Simulation summary

RbZnP (P6_3/mmc, #194); r2SCAN; minimum site-exchange energy of two unlike atoms 3.86 eV
Lu2ZrO5 (P1, #1); r2SCAN; shear modulus 72 GPa; Young's modulus of elasticity 188 GPa
(110)-oriented FeB-type zirconium monogermanide surface; r2SCAN+rVV10; surface formation energy 1.72 J/m^2
HgIn2SiAs4 (I-42m, #121); HSE06+D3; E_f -0.16 eV/atom
LiV3O8 (P21/m); HSE06; magnetization M 0.00 μ_B/atom
Li2CoSnO4 (P2/m, #10); HSE06; magnetization M 0.00 μ_B/atom
(10-10)-oriented Ti3Rh2Cd3 surface (P-62m, #189); RPBE; DFT-RPBE CO adsorption energy -1.976 eV
K3As2Te4 (P2_1/c, #14); r2SCAN; E_f -0.68 eV/atom
Ca7Ag16InTe16 (P-3m1, #164); HSEsol; magnetization M 0.01 μ_B/atom
ThCo2Ge2 (I4/mmm); r2SCAN; equilibrium crystal shape (ECS) elongation 1; flatness of the equilibrium crystal habit 1.456; dominant facet family's share of the equilibrium crystal shape (ECS) area 51 %; area-averaged γ of the equilibrium crystal shape (ECS) 1.49 J/m^2; formation energy of a 5 nm nanoparticle -0.362 eV/atom; sphericity of the equilibrium crystal shape 0.92
PbNb2O6 (C2/m); the study of doping limits (r2SCAN, against HSE06's band edges); p-type doping limit above the VBM 0.98 eV; CBM energy minus n-type Fermi-level pinning energy 0.46 eV
LaPb2Bi2 (R-3m), (0001) surface; RPBE; E_ads(H) from RPBE 0.48 eV
ScHf3N4 (Pm-3m, #221), carbon interstitial defect (C_{i}); r2SCAN (remark: with one N atom pushed out of its site); relaxation volume Ω_rel of an interstitial carbon atom 12.7 Å³
Al17O21N3 (P1, #1), chromium substitutional on aluminum (Cr_{Al}); r2SCAN, against HSE06's band edges; donor level below the CBM 4.33 eV; defect acceptor level above the valence band edge 5.26 eV; depth of the defect's deepest level from the nearer band edge 1.54 eV; peak emission energy E_em of the defect 3.33 eV; classical capture barrier 2.76 eV
YTi2Ga4 (I4/mmm, #139); PBEsol; bulk elastic modulus 106 GPa
Hf4Ni4Si7 (I4/mmm); r2SCAN; bulk elastic modulus 183 GPa
HfRhGa (Pnma); r2SCAN; bulk elastic modulus 165 GPa
(011)-oriented Mg6Cu2In surface (Immm, #71); r2SCAN; work function Φ 4.00 eV
Sc3TaN4 (P6_3/mmc, #194), element: N; r2SCAN, initial state alone; mean initial-state N 1s core-level binding energy 396.36 eV; site-to-site spread (max − min) of N 1s binding energies in the initial-state approximation 1.15 eV
tetragonal zinc orthotitanate; r2SCAN, at 300 K with vibrations; equilibrium volume at 300 K (r2SCAN + phonons) 10.90 A^3/atom; vs expt.: volume = 10.81 Å³/atom (diffraction)
Ni3AlO6 (P-3m1, #164); r2SCAN (remark: the magnetic order is undecided); magnetization M 0.30 μ_B/atom
ordered In0.125Ga0.875TiF6 (P-1, #2); r2SCAN+U; density ρ 3.88 g/cc; E_compound − E_competing phases 3 meV per atom
BiHg4S2Cl5 (P2_1, #4); r2SCAN+rVV10; density ρ 6.18 g/cc; E_compound − E_competing phases -7 meV per atom; atomisation energy per atom 2.27 eV/atom
TaCd8Zn7Si16P32 (I-4); r2SCAN; magnetization M 0.05 μ_B/atom